FeSi2 (Cmce): calculated and measured properties

Mean speed of sound. Calculations give 5.95 km/s with r2SCAN. Experiment gives 5.663 km/s (average sound velocity).

Debye temperature. Calculations give 769 K with r2SCAN, 749 K with AM05, 742 K with PBEsol, 652.9 K with MACE-MPA-0 (machine-learned potential), 811 K with HSE06+D3, 779 K with HSE06, 768 K with revPBE+D3, 785 K with PBE0, 752 K with LDA, 733 K with vdW-DF-cx, 722 K with PBE, 711 K with rVV10, 721 K with rev-vdW-DF2 and 703 K with optB88-vdW. In the lab it is 630 K (0 K, calorimetric, heat capacity), 613 K (calorimetric), 618 K (β, powder, 300 to 850 K, from temperature dependence of Mössbauer absorption area, Mössbauer f-factor) and 640 K (β).

Band gap. Calculations give 3.78 eV with M08-SO, 1.55 eV with DSH, 2.33 eV with PBE0, 2.01 eV with HISS, 0.70 eV with LDA, 0.70 eV with PBE, 0.62 eV with PBEsol+DMFT, 0.75 eV with PBEsol, 0.68 eV with PBEsol+SOC, 1.60 eV with HSE06, 0.66 eV with rVV10, 0.97 eV with r²SCAN+rVV10, 0.72 eV with BEEF-vdW and 1.27 eV with mTASK. In the lab it is 0.88 eV (thermal gap extrapolated to 0 K, intrinsic resistivity), 0.81 eV (beta (orthorhombic), single crystal, 4 K, optical transmission) and 0.87 eV (β, orthorhombic, 298 K, direct).